Computed values

crystal & symmetry & method & mean atomic volume [Å³/atom] & expt. \\
\hline
Y2Ge2O7 & P4_32_12 & HSE06 hybrid DFT & 13.1 & volume 13.01 Å³/atom (295 K, diffraction) \\
HgMgZn2Te4 & Pm & vdW-DF3-opt1 & 31.1 & - \\